First-principles data

crystal & symmetry & case & method & computed band gap [eV] & lab value \\
\hline
tetragonal Mn₄NiPt₃ & I4/mmm, tetragonal & - & r2SCAN meta-GGA & 0.00 & - \\
rhombohedral NaSb₂Si₂O₆N & R32, rhombohedral & - & HSE06 hybrid DFT & 3.67 & - \\
monoclinic GaNb₃N₆ & Cm, monoclinic & - & r2SCAN meta-GGA & 1.12 & - \\
monoclinic CrWF₆ & P2₁/m, monoclinic & - & r2SCAN+U & 2.01 & - \\
triclinic La₂Fe₃Sn₅ & P1̄, triclinic & - & r2SCAN meta-GGA & 0.00 & - \\
rhombohedral germanium selenide & - & - & HSE06 hybrid DFT & 0.65 & GeSe (orthorhombic distorted rocksalt, Pnma): band gap 1.1 eV \\
hexagonal In₂GaVO₆ & P6̄m2, hexagonal & - & HSE06 hybrid DFT & 0.85 & - \\
monoclinic SrSn₂O₅ & C2/c, monoclinic & - & r2SCAN meta-GGA & 2.25 & - \\
Cs2Mn6GeS5 & Fmm2 & - & HSE06 hybrid DFT & 1.77 & - \\
orthorhombic BaYAuTe₂Se & Cmcm, orthorhombic & - & HSE06 hybrid DFT & 1.33 & - \\
CuMnOSe & P21/c & - & r2SCAN+rVV10 & 0.00 & - \\
cubic Ca₆TcO₈ & Fm3̄m, cubic & - & HSE06 hybrid DFT & 3.42 & - \\
monoclinic B₂S₃ (boron sulfide) & Cc, monoclinic & - & HSE06 hybrid DFT & 3.70 & B2S3 (phase not stated): band gap 3.7 eV \\
rhombohedral BaAl₂O(BO₃)₂ & R32, rhombohedral & - & HSE06 hybrid DFT & 6.41 & optical gap 6.19 eV \\
orthorhombic SbAs (antimony arsenide) & Pbam, orthorhombic & - & r2SCAN+rVV10 & 0.00 & SbAs (R3m): band gap 0 eV (metallic, no gap) \\
monoclinic Rb₆Cu₂Pd₇S₁₂ & P2/m, monoclinic & - & r2SCAN+rVV10 & 0.59 & - \\
trigonal Ta₂Zn₄N & P3, trigonal & - & GGA-PBEsol & 0.00 & - \\
triclinic Rb₁₀MnGa₃Al₆O₂₀(OH)₄ & P1, triclinic & - & HSE06 hybrid DFT & 1.60 & - \\
rhombohedral NiAl₂ZrN₄ & R3m, rhombohedral & - & r2SCAN meta-GGA & 1.64 & - \\
tetragonal Tl₂RaGeTe₄ & I4̄2m, tetragonal & - & HSE06 hybrid DFT & 0.92 & - \\
orthorhombic Mn₅Ge₃ & Pbam, orthorhombic & - & r2SCAN meta-GGA & 0.00 & Mn5Ge3 (P63/mcm): band gap 0 eV (metallic, no gap) \\
Cu2O(SeO3) & Cc & - & r2SCAN+U & 1.86 & Cu2O(SeO3) (P213): optical gap 2.5 eV (roughly, the onset of charge-transfer excitations, at 15 K, by spectroscopic ellipsometry, on a single crystal) \\
B5C2 & P21/c & - & HSE06 hybrid DFT & 4.09 & - \\
Cu3HgMnSbO6 & C2 & - & r2SCAN+U & 0.47 & - \\
tetragonal Sr₃RhO₅ & P4/mbm, tetragonal & - & r2SCAN meta-GGA & 0.00 & - \\
Ni2WO6 & Pbcn & - & r2SCAN+U & 0.00 & - \\
rhombohedral BaGe(BO₃)₂ & R3̄c, rhombohedral & - & HSE06 hybrid DFT & 6.19 & - \\
orthorhombic LaPO₄ (lanthanum phosphate) & Cmcm, orthorhombic & non-spin-polarized & r2SCAN+rVV10 & 5.53 & LaPO4 (P21/c): optical gap 8.0 eV (host exciton creation energy near 10 K) \\
MgNbFe2P2 & P4/nmm & - & r2SCAN meta-GGA & 0.00 & - \\
Mn2CoPt & P4/mmm & - & r2SCAN meta-GGA & 0.00 & - \\
tetragonal SrS₂ (strontium disulfide) & I4/mcm, tetragonal & - & r2SCAN meta-GGA & 1.67 & SrS2 (C2/c): band gap 2.47 eV (nanostructure, diffuse reflectance) \\
ilmenite-type TiSnO₃ & R3̄, rhombohedral & - & r2SCAN+rVV10 & 1.23 & band gap 1.82 eV (powder, diffuse reflectance) \\